Computed values

At the r²SCAN+SOC level, a neutral In-on-Al antisite (next to 2 As and 2 Sb) in In2AlAsSb2 (Pm) (24-atom cell, from the pure elements) (remark: doubtful: it includes the strain energy of another functional's geometry) shows a defect formation energy of 0.08 eV.
According to PBEsol, a neutral Al-on-Ti antisite (site 2 of 3) in Ti5Al2N3 (R-3m) (40-atom cell, from the pure elements) has a defect formation energy of 2.04 eV.
At the PBEsol level, VMoAs4 (vanadium molybdenum arsenide) (Cm) shows a calculated bandgap energy of 0.00 eV.
According to PET-OMAD-S (machine-learned potential), Te (Pm-3m) has a cell volume per atom of 31.1 Å³/atom. As measured, Te (P3121) has a volume of 33.94 Å³/atom (diffraction).